With r2SCAN+U, we obtain for CaNi2O4 (I41/amd) an in-plane (ab) hole effective mass of 2.5 m_e and a c-axis hole effective mass of 0.74 m_e.

Measurements on SrCO3 (Pnma) find a field gradient asymmetry of 0.16 (for Sr, by nuclear magnetic resonance, on a powder) and a quadrupole coupling of 8.4 MHz (for Sr, for ⁸⁷Sr, by nuclear magnetic resonance, on a powder). With r²SCAN, we obtain for calcite-type strontium carbonate a principal component of the electric field gradient at the strontium site of -3.79 ×10²¹ V/m², a Sr quadrupolar asymmetry parameter ηQ of 0.00, an absolute value of the nuclear quadrupole coupling constant of strontium of 28.0 MHz, a Sr NQR frequency ν_NQR (highest line) of 4.66 MHz, a principal component of the electric field gradient at the carbon site of 3.13 ×10²¹ V/m² and a C quadrupolar asymmetry parameter ηQ of 0.00.

With r²SCAN, we obtain for monoclinic K3In(AsO4)2 (C2/m) an absolute value of the nuclear quadrupole coupling constant of arsenic of 32.9 MHz and an As NQR frequency ν_NQR (highest line) of 17.3 MHz.

With r2SCAN+rVV10, we obtain for tetragonal La4Sb2O (I4/mmm) a color coordinate L* of 65, a CIE a* of -1, a b* (CIELAB color) of 7 and a C* value in CIELAB color space of 7.